* Fe₉Ir₃B₄ [Pm]: DFT (PBE) volume 10.5 Å³/atom
* Ge2SnSiO8 [Pm], +0.5% biaxial strain in the (001) plane: DFT (PBEsol) theoretical band gap 1.64 eV
* InBP₂ [P4̄m2]: LAK theoretical band gap 0.91 eV
* GeSi3 [R3m]: SevenNet-0 (machine-learned potential) volume 21.1 Å³/atom
* 8H-zinc sulfide [P6₃mc], +2% biaxial strain in the (0001) plane: Stillinger-Weber (force field) energy relative to the unstrained cell 4.566 meV/atom, mean in-plane stress, positive in tension 1.884 GPa
* hafnium carbide [P6₃mc]: DFT (PBEsol) density 11.17 g/cm³, mean distance to the nearest neighbour 2.172 Å, lattice constant a 3.768 Å, lattice constant c 9.215 Å, mean distance from the Hf site to its 4 nearest neighbours 2.203 Å [experimental value: HfC (NaCl type, Fm-3m): density = 12.67 g/cm³ (X-ray density)]
* In2PAs [P-4m2], +2% biaxial strain in the (110) plane, other dimensions held: DFT (r2SCAN) (remark: doubtful: the gap is so narrow that the bands may be crossed or inverted) theoretical smallest direct gap 0.036 eV
* gallium(II) sulfide, nanosheet, +3% biaxial strain in its plane: PBE0@PBE ionization potential 6.98 eV
* CrSBr [Pmmn], spins alternating (010) planes: DFT (PBEsol) magnetic moment 0.00 μB/atom [experimental value: CrSBr (orthorhombic layered van der Waals, Pmmn): saturation moment per atom = 0.9167 μB (single crystal, in a saturating field, magnetization)]
* CdSnO₂, nanosheet: DFT (PBE) mean in-plane Young's modulus of the sheet 18.51 N/m
* wurtzite aluminum arsenide [P6₃mc], +3% biaxial strain in the (0001) plane, other dimensions held: PBEsol+D3(BJ) theoretical smallest direct gap 1.254 eV [experimental value: unstrained AlAs (F-43m): smallest direct gap = 3.02 eV (300 K)]
* ordered Sn₀.₂Si₀.₈C [P3m1]: DFT (PBE) (remark: without LO-TO splitting) highest zone-center phonon 903 cm-1